{"formula": "GeN4SiZn2", "sg": "I-42m, tetragonal", "case": "-3% axial strain along [001] at fixed cross-section", "xc": "GW (G0W0@r2SCAN)", "theoretical smallest direct gap [eV]": 3.642}
{"formula": "ordered In0.5Ga0.5N", "sg": "P-4m2, tetragonal", "expt.": "In0.5Ga0.5N (alloy, wurtzite, P63mc): band gap = 1.75 eV (film, 295 K, optical absorption)", "xc": "SCAN+rVV10", "theoretical band gap [eV]": 0.58}